First-principles data

HSE06 hybrid DFT run on CdAlSbTe (R3m) finished: theoretical band gap = 1.70 eV
PBEsol+DMFT at 600 K with a fixed double counting, paramagnetic run on Zr2TiN (Immm) finished: DMFT spectral gap in the paramagnetic state = 0.0 eV, DMFT mass renormalization = 1.08, Sommerfeld parameter γ per f.u. in dynamical mean-field theory (DMFT) = 7.8 mJ/(mol K²), largest equal-time local moment along one axis in DMFT = 1.55 μB, largest long-time local moment (z component, paramagnetic DMFT) = 0.14 μB
HSE06 hybrid DFT run on La2MgO4 (Cmce) finished: formation energy per atom = -3.26 eV atom⁻¹
r2SCAN+rVV10 run on MgZn2Te3 (Cc) finished: magnetization M = 0.00 μB/atom
r2SCAN meta-GGA run on Ag2BeSiS4 (I-4) finished: magnetization M = 0.00 μB/atom
HSE06 hybrid DFT run on Ca6NbO8 (Fm-3m) finished: theoretical E_g^dir = 1.70 eV
r2SCAN+rVV10 run on antifluorite sodium telluride finished: mean atomic volume = 31.6 Å³/atom; vs expt.: volume = 32.42 Å³/atom (diffraction)
r2SCAN meta-GGA run on PrRuGe (P4/nmm) (remark: 4f moments left out) finished: magnetization M = 0.00 μB/atom